Crystal; Space group; Case; Theory; Mean atomic volume [Å3/atom]; experiment
V2CN; P-3m1; uniaxially strained by +1% along [0001]; GGA-PBEsol; 8.8; -
ZnPbTe2; P-6m2; under an applied pressure of 1 GPa; PBE+D3(BJ); 34.5; -
Ga2NiSe4; I-42m; -; SevenNet-0 (machine-learned potential); 24.0; -
Ga4As3Bi; Pmm2; -1.5% (001) biaxial strain; SevenNet-0 (machine-learned potential); 25.4; -
Ba2ZrTiO6; Fm-3m; -; GGA-PBE; 14.0; -
zinc-blende CdS; F-43m; -; GGA-PBE; 26.1; volume = 24.81 Å³/atom (diffraction)
SnTiS2Se2; P3m1; +1% biaxial strain in the (0001) plane; LDA; 21.1; -
CsGeI3; R3m; +1% biaxial strain in the (11-20) plane; MACE-MPA-0 (machine-learned potential); 46.7; unstrained CsGeI3 (R3m): volume = 42.79 Å³/atom (293 K, diffraction)
PtNi3SiGe3; Pm; -2.4% biaxial strain in the (001) plane; GGA-PBEsol; 13.4; -
TaNb2WC4; Pmm2; -; GGA-PBEsol; 11.1; -
cuprite cuprous oxide; -; -; LDA; 12.2; volume = 12.96 Å³/atom (diffraction)
ZnCdMg4O6; P-3m1; uniaxially strained by -2% along [11-20]; GGA-PBEsol; 9.9; -
SnAg3Pt3Sb; Pmm2; -; SevenNet-l3i5 (machine-learned potential); 18.5; -
WTa2; Fmmm; uniaxially strained by +1.5% along [100]; GGA-PBEsol; 17.0; -
Pd2CoMn; Pmmm; +1.2% (100) biaxial strain; GGA-PBE; 14.3; -
ordered Zr0.5Ti0.5H; Pmmm; uniaxially strained by +2% along [010]; GGA-PBEsol; 11.3; -
NiPdGeSi; Pmn2_1; -; GGA-PBEsol; 13.9; -
ZrAl6SrO12; C2; -1% (100) biaxial strain; rigid-ion Morse (force field); 11.2; -
ScIn2YN4; P3m1; -3% biaxial strain in the (11-20) plane; GGA-PBEsol; 15.1; -
NbV3C4; P4/mmm; -; MACE-MPA-0 (machine-learned potential); 9.7; -
GaSbO4 (gallium antimonate); P3_121; -; SevenNet-l3i5 (machine-learned potential); 16.4; -
MnP-type iron monophosphide; Pnma; -; PET-OMat-S (machine-learned potential); 11.3; volume = 11.80 Å³/atom (diffraction)
Hg5S3Te2; R3m; -; GGA-PBE; 30.7; -
NbTiC2; P4/mmm; -; r²SCAN; 10.9; -
Ga2NP; P3m1; -; GGA-PBEsol; 15.5; -
ordered Mg0.375Zn0.625O; P3m1; uniaxially strained by +1% along [1-100]; GGA-PBE; 12.4; -
ordered Sn0.5Ge1.5SiN4; Pm; uniaxially strained by +1.6% along [100]; GGA-PBEsol; 12.4; -
MoTaN; R3m; -; GGA-PBE; 12.8; MoTaN (P4/nmm): volume = 12.34 Å³/atom (diffraction)
Al8Ni4Co3Rh; P4/mmm; -; PET-OMAD-S (machine-learned potential); 11.7; -
NiPtSi2; Pmc2_1; -; PET-OMAD-S (machine-learned potential); 13.3; -
VGaTe4; P2/m; -; PBE+D3(BJ); 25.6; -
Mg6SeSTe4; P3; -; r²SCAN; 30.3; -